Simulation summary

[HSE06] Ga2Al3Sb5 (space group I-4m2), (100) surface, 6.5 Å film: surface energy σ = 0.62 J/m^2
[optB88-vdW] D022 Al3Ta, point defect Fe_Al (site 1 of 2), site fraction 1/27 (remark: doubtful: it includes the strain energy of another functional's geometry): substitutional energy = 0.89 eV
[r2SCAN+rVV10] orthorhombic Al4CO4 (space group Cmc2_1, #36), point defect Cr_Al (site 2 of 3), site fraction 1/24: net spin magnetization integrated over the cell = 3 μ_B, highest spin magnetic moment among all atomic sites = 2.464 μ_B
[r²SCAN] UPTe (space group I4/mmm), neutral P-on-Te antisite, 30-atom cell, from the pure elements (remark: doubtful: it includes the strain energy of another functional's geometry): E_form = -0.02 eV
[r²SCAN] hexagonal Ga3Ti7Hf3Sb3 (space group P-62m, #189), point defect Sb_Hf[0], 32-atom host supercell: mean outward NN displacement Δr around the defect = 0.031 angstrom, maximum atomic displacement in the host lattice = 0.086 angstrom
[optB88-vdW] KNa3O2 (space group Imma): volume per atom = 18.8 A^3/atom
[HISS] monoclinic Sr2SiO4 (space group P2_1/m, #11), (010) surface plane, slab thickness = 14.2 Å: calculated minimum vertical band gap = 5.825 eV
[PBEsol] hexagonal Ta2CN (space group P-6m2, #187), (11-20) surface plane, slab thickness = 6.0 Å: vacuum work function = 4.45 eV
[HSE06] trigonal Cd2MgS2Te (space group P3m1, #156), (11-20) surface plane, slab thickness = 8.5 Å: calculated minimum vertical band gap = 2.398 eV
[SevenNet-l3i5 (machine-learned potential)] delafossite InAgO2 (space group R-3m, #166): elastic modulus C44 = 11.31 GPa, Poisson's ratio (Voigt–Reuss–Hill average) = 0.382
[r2SCAN+D3(BJ)-ATM] tetragonal In5AgS4Se4 (space group P-42m, #111), point defect P_Se, site fraction 1/8 (remark: doubtful: it includes the strain energy of another functional's geometry): substitutional energy = 1.73 eV
[PBEsol+D3(BJ)] trigonal As2Se3 (space group P-3m1, #164), isolated sheet, 1 ML: calculated electronic band gap = 0.64 eV; vs measured: bulk As2Se3 (amorphous): optical gap 1.76 eV (Tauc plot)
[LDA] stannite SnFeCu2S4 (remark: not the ground state): volume per atom = 18.7 A^3/atom; vs measured: volume 19.91 Å³/atom (diffraction)
[r²SCAN] monoclinic Zn6S2Se3Te (space group Cm, #8), point defect P_Se (site 2 of 3), site fraction 1/9: a-axis lattice constant = 13.22 angstrom, unit cell dimension b = 3.944 angstrom, c lattice constant = 11.35 angstrom, mean distance between the dopant and its 4 nearest neighbours = 2.292 angstrom, relative change in mean atomic volume = -0.863 %
[HSE06] rhombohedral NbSrO3 (space group R-3c, #167), (11-20) surface plane, slab thickness = 8.5 Å (remark: doubtful: it includes the strain energy of another functional's geometry): surface energy σ = 1.34 J/m^2
[r²SCAN] orthorhombic perovskite VCaO3, (100) surface plane, slab thickness = 5.3 Å: calculated electronic band gap = 0.00 eV
[PET-MAD-S 1.6 (machine-learned potential)] orthorhombic Ta2TiSi6 (space group C222, #21): volume per atom = 14.1 A^3/atom
[PBEsol] tetragonal Rh2NdP2 (space group P4/nmm, #129): a-axis lattice constant = 4.096 angstrom, c lattice constant = 9.502 angstrom, ρ_calc = 8.582 g/cm^3, ⟨dNN⟩ = 2.499 angstrom, minimum interatomic distance = 2.321 angstrom
[PBEsol] tetragonal Ru3WSi2 (space group P4/mmm, #123), (101) surface plane, slab thickness = 11.0 Å: vacuum work function = 4.42 eV
[PBEsol] W2MoCo3 (space group Pmm2): lowest optical-branch frequency at the BZ center (negative for an imaginary mode) = 65.85 cm⁻¹
[HSE06] AlGa2Pd2, (10-10) slab, thickness t ≈ 11 Å (ordered-cell indices), Tl substitution at the outermost Ga sites: N(E) within ~0.2 eV of EF = 0.317 states/eV per atom
[HSE06] BaMgO2 (space group Pnma), (001) surface, 12.0 Å film: calculated electronic band gap = 4.25 eV
[r²SCAN] monoclinic Ta3Zr2Si4 (space group P2_1/c, #14), (010) surface plane, slab thickness = 3.4 Å: calculated electronic band gap = 0.00 eV
[PBEsol] monoclinic SnLa2SrO6 (space group P2_1/c, #14), point defect In_Sn, site fraction 1/4: net spin magnetization integrated over the cell = 1 μ_B, highest spin magnetic moment among all atomic sites = 0.120 μ_B
[PBEsol] monoclinic CuAu2Pd2 (space group C2/m, #12), (110) surface plane, slab thickness = 14.1 Å: surface energy σ = 1.70 J/m^2
[BLYP] cubic ZnMg3O4 (space group P-43m, #215), point defect Ga_Zn, site fraction 1/4 (remark: doubtful: it includes the strain energy of another functional's geometry): substitutional energy = 0.78 eV
[HSE06] CoCdOS, (100) slab, thickness t ≈ 11 Å (ordered-cell indices), Pb substitution at the outermost Cd sites (remark: doubtful): conduction band minimum below the vacuum level = 3.91 eV
[HSE12s] tetragonal MoW2Ge3Si3 (space group I4mm, #107), (110) surface plane, slab thickness = 9.2 Å: N(E) within ~0.2 eV of EF = 0.380 states/eV per atom
[HSE06] tetragonal Zn4CdO5 (space group I-4, #82): reflectance at 589 nm = 17.56 %, index of refraction at 589 nm = 2.370, k (589 nm) = 0.378, index of refraction at 193 nm = 1.863, k (193 nm) = 0.407
[HSE06] HfTi3P2 (space group I4mm), (100) surface, 7.2 Å film: N(E) within ~0.2 eV of EF = 0.709 states/eV per atom
[PBEsol] CsBr3 (space group Pnma): calculated minimum vertical band gap = 2.280 eV
[PBEsol] orthorhombic Al6Fe4Cr (space group Immm, #71): total magnetic moment per atom = 0.46 μB per atom